At the r2SCAN+rVV10 level, GeIn2Te4 (space group R3m) shows an energy of formation of -0.28 eV/atom.

According to HSE06@PBE, the (100) surface of BaCdSbF (space group P4/nmm) (4.6 Å film) has an ionization energy of 3.99 eV.

At the DFT (r2SCAN) level, CaWO4 (space group I41/amd) shows an energy of formation of -2.82 eV/atom. Measurements on CaWO4 (scheelite, I41/a) find a formation enthalpy of -1684 kJ/mol (298 K).

At the DFT (LDA) level, a slab cut parallel to the (010) plane of Ti2GaSi (~10 Å thick, indexed on the ordered crystal's axes, outermost Ga replaced by Al) shows a net moment of 0.12 μB/atom.

According to DFT (r2SCAN), a neutral Sb vacancy (next to 4 In and 2 Sb) in InGaSb2 (space group Cm) (32-atom cell) has a density of states within about 0.4 eV of the Fermi level of 0.390 states/eV per atom.

At the DFT (PBE) level, ZrCoH3 (space group Cmcm) shows a density of states within about 0.2 eV of the Fermi level of 0.380 states/eV per atom, a spin polarisation near the Fermi level of 4.79 % and a largest spin moment on one atom of 0.612 μB.

According to SevenNet-l3i5 (machine-learned potential), S substituting for Se in PdSe2 (space group Pa-3) (1 in 16) has a substitution energy of 0.17 eV.

At the DFT (LDA) level, GeSiCSn (space group P3m1) (remark: doubtful: it includes the strain energy of another functional's geometry) shows an energy of formation of 0.42 eV/atom.

According to LDA+U, CdHgZnS3 (space group P3m1) (under +2% of biaxial strain in the (0001) plane (on the ordered crystal's own axes)) has a calculated widest gap near the Fermi level of 0.293 eV and a calculated gap between filled and empty levels of 0.293 eV.

At the DFT (PBE) level, a (110) slab of thortveitite-type In2Ge2O7 (space group C2/m) (16.0 Å thick film) shows an electron affinity of 5.90 eV.

At the MACE-MPA-0+D3(BJ) (machine-learned potential) level, a neutral As vacancy (site 1 of 7) in In3Ga4As7 (space group Cm) (42-atom cell, from the pure elements) shows a defect formation energy of 1.46 eV.

According to DFT (r2SCAN), a (11-20) slab of ordered In0.6Al0.4As (space group R3m) (4.2 Å thick film) has an ionization energy of 5.57 eV.

According to DFT (LDA), a (001) slab of rock-salt ZrN (9.2 Å thick film) (remark: doubtful: it includes the strain energy of another functional's geometry) has a surface energy of 1.85 J/m2.

At the DFT (PBEsol) level, TiCrO4 (space group Pmn2_1) shows an energy of formation of -2.48 eV/atom.

According to DFT (r2SCAN), a slab cut parallel to the (010) plane of Ta2O5 (thickness ~13 Å, Se replacing the outermost O atoms) has a density of states within about 0.2 eV of the Fermi level of 0.388 states/eV per atom.

At the DFT (PBE) level, ordered HfTa0.5Nb0.5C2 (space group P2/m) shows a density of states within about 0.4 eV of the Fermi level of 0.292 states/eV per atom.

At the r2SCAN+rVV10 level, CoNi2Si6 (space group Immm) shows a volume of 12.6 Å³/atom.

At the SevenNet-0+D3(BJ) (machine-learned potential) level, CdPO3 (space group R3) shows an elastic constant C11 of 32.15 GPa, an elastic constant C12 of 26.03 GPa, an elastic constant C13 of 12.19 GPa, an elastic constant C33 of 32.86 GPa and an elastic constant C44 of 0.48 GPa.

According to PET-OMAD-S+D3(BJ) (machine-learned potential), zinc-blende GaP has a volume of 19.5 Å³/atom. Experimentally, it has a volume of 20.24 Å³/atom (diffraction).

According to r2SCAN+rVV10, Ti2VN3 (space group I4/mmm) has a calculated band gap of 0.00 eV.

At the DFT (r2SCAN) level, neutral antisite Si on the Sn sublattice (site 2 of 2) in Sn4Ge2HfSiO16 (space group Fmmm) (24-atom simulation cell) shows a calculated widest gap near the Fermi level of 1.421 eV and a calculated gap between filled and empty levels of 1.421 eV.

At the DFT (PBEsol) level, a (11-20) slab of ordered In0.5Ga0.5P0.5Sb0.5 (space group R3m) (4.3 Å thick film) shows an electron affinity of 3.57 eV.

According to PBE+D3(BJ), ordered SnSSe0.5Te0.5 (space group P3m1) (ε_biaxial = -2%, strain plane (0001) in the ordered-cell basis) has a density of states within about 0.4 eV of the Fermi level of 0.295 states/eV per atom.

According to DFT (PBEsol), a slab cut parallel to the (111) plane of Pd (thickness ~11 Å, Co replacing the outermost Pd atoms) has a net moment of 0.99 μB/atom.